Computed values

compound  symmetry  method  remark  result  measured
Rb2ZrF6  P-3m1  DFT-PBE  -  lattice parameter a 6.260 Å; length of lattice vector c 4.953 Å  a = 6.16, c = 4.82 Å (X-ray diffraction)
LiGaO2  Pna21  PBE0  -  lattice parameter a 5.405 Å; unit-cell parameter b 6.358 Å; length of lattice vector c 5.015 Å  a = 5.402, b = 6.372, c = 5.007 Å (orthorhombic wurtzite-like, 300 K, Pna21 setting, on the paper's own axes)
inverse Heusler Fe<sub>2</sub>CoSi  -  optB86b-vdW  -  lattice parameter a 5.570 Å  a = 5.64 Å (polycrystal, 295 K, powder X-ray diffraction)
D022 TaAl<sub>3</sub>  -  OFR2  -  lattice parameter a 3.826 Å; length of lattice vector c 8.477 Å  a = 3.84, c = 8.56 Å (DO22)
orthorhombic BaI<sub>2</sub>  Pnma  r2SCAN+rVV10  -  lattice parameter a 8.886 Å; unit-cell parameter b 5.272 Å; length of lattice vector c 10.692 Å  a = 8.922, b = 5.304, c = 10.695 Å (quoted from Brackett et al., on the paper's own axes)
tetragonal WSi<sub>2</sub>  I4/mmm  LAK  -  lattice parameter a 3.224 Å; length of lattice vector c 7.824 Å  a = 3.212, c = 7.835 Å (MoSi2 type)
Rb<sub>3</sub>Sb<sub>2</sub>Br<sub>9</sub>  P-3m1  HSE06+D3  -  lattice parameter a 7.694 Å; length of lattice vector c 9.534 Å  a = 7.939, c = 9.718 Å (diffraction)
face-centered cubic Rh  -  PBE0  -  lattice parameter a 3.780 Å  a = 3.795 Å (fcc)
sulvanite Cu<sub>3</sub>NbS<sub>4</sub>  -  DFT (r2SCAN)  -  lattice parameter a 5.488 Å  a = 5.501 Å (powder XRD)
Pb2NbO2(SeO3)2Cl  P21  revPBE+D3  D3 may have made this false  lattice parameter a 8.538 Å; unit-cell parameter b 5.481 Å; length of lattice vector c 10.914 Å; lattice angle β 110.76 deg  -
ThMn12-type TiBe<sub>12</sub>  -  PBE0  -  lattice parameter a 7.315 Å; length of lattice vector c 4.123 Å  a = 7.35 Å (Mn12Th type)
Gd<sub>5</sub>Si<sub>3</sub>  P6<sub>3</sub>/mcm  optB88-vdW  -  lattice parameter a 8.557 Å; length of lattice vector c 6.409 Å  a = 8.51, c = 6.39 Å (Mn5Si3 type)
Na<sub>3</sub>AlF<sub>6</sub>  P2<sub>1</sub>/c  DFT-PBEsol  -  lattice parameter a 5.401 Å; unit-cell parameter b 5.615 Å; length of lattice vector c 9.455 Å; lattice angle β 124.68 deg  a = 5.414 Å (monoclinic alpha phase, 295 K, P21/n setting, diffraction, on the paper's own axes)
rhombohedral B<sub>4</sub>C  -  rVV10  -  lattice parameter a 5.651 Å; length of lattice vector c 12.112 Å  a = 5.6, c = 12.1 Å
HoAu<sub>3</sub>  Pmmn  optB86b-vdW  -  lattice parameter a 4.985 Å; unit-cell parameter b 6.098 Å; length of lattice vector c 5.099 Å  a = 4.966, b = 6.06, c = 5.086 Å (diffraction, on the paper's own axes)
D03 Fe3Ga  Fm-3m  vdW-DF3-opt2  -  lattice parameter a 5.706 Å  a = 5.812 Å
AlB2-type MnB<sub>2</sub>  -  optB86b-vdW  -  lattice parameter a 2.993 Å; length of lattice vector c 2.943 Å  a = 3.005, c = 3.038 Å (diffraction)
alpha-MnSO<sub>4</sub>  -  optB88-vdW  -  lattice parameter a 5.335 Å; unit-cell parameter b 8.054 Å; length of lattice vector c 6.752 Å  a = 5.267, b = 8.046, c = 6.848 Å (diffraction, on the paper's own axes)
elpasolite Cs<sub>2</sub>AgBiCl<sub>6</sub>  -  vdW-DF3-opt2  -  lattice parameter a 10.725 Å  a = 10.777 Å (double perovskite)
C15 NbCo<sub>2</sub>  Fd-3m  BLYP  -  lattice parameter a 6.816 Å  a = 6.74 Å (Cu2Mg type (C15))
cyclohexasulfur (S)  -  AM05  it relaxed far from the starting structure  lattice parameter a 14.879 Å; length of lattice vector c 10.206 Å  a = 10.818, c = 4.28 Å (rhombohedral, S6 rings, 298 K, X-ray diffraction)
MnSn<sub>2</sub>  I4/mcm  DFT-PBEsol  -  lattice parameter a 6.506 Å; length of lattice vector c 5.317 Å  a = 6.65, c = 5.43 Å (CuAl2 type (C16))
LaCuOS  P4/nmm  r2SCAN0  -  lattice parameter a 3.980 Å; length of lattice vector c 8.549 Å  a = 3.993, c = 8.553 Å (ZrCuSiAs type)
EuVO<sub>4</sub>  I4<sub>1</sub>/amd  DFT-PBEsol  -  lattice parameter a 7.235 Å; length of lattice vector c 6.324 Å  a = 7.237, c = 6.367 Å (zircon)